{"compound": "Al2InN3", "space_group": "Cm, no. 8", "system": "O at the N position (O_N) (site 2 of 6), substitution level 1/18", "method": "r2SCAN", "unit-cell edge length a [Å]": 12.07, "b-axis length [Å]": 3.224, "unit-cell parameter c [Å]": 7.726, "average distance from the dopant site to its 4 nearest neighbors [Å]": 2.011, "change in average atomic volume [%]": 0.311}
{"compound": "copper silver sulfide (AgCuS)", "space_group": "Cmcm, no. 63", "method": "r2SCAN", "unit-cell edge length a [Å]": 3.935, "b-axis length [Å]": 6.765, "unit-cell parameter c [Å]": 8.258, "observed": "a = 4.06, b = 6.66, c = 7.99 Å (diffraction, on the paper's own axes)"}
{"compound": "Ti4WC5", "space_group": "R-3m, no. 166", "system": "Nb at the Ti position (Nb_Ti) (site 2 of 2), Nb doping level: 25%", "method": "PBE", "unit-cell edge length a [Å]": 3.088, "unit-cell parameter c [Å]": 37.93, "average distance from the dopant site to its 6 nearest neighbors [Å]": 2.216, "change in average atomic volume [%]": 2.109}
{"compound": "ordered AlSb0.5As0.5", "space_group": "P-4m2, no. 115", "method": "PBEsol", "unit-cell edge length a [Å]": 4.183, "unit-cell parameter c [Å]": 5.924}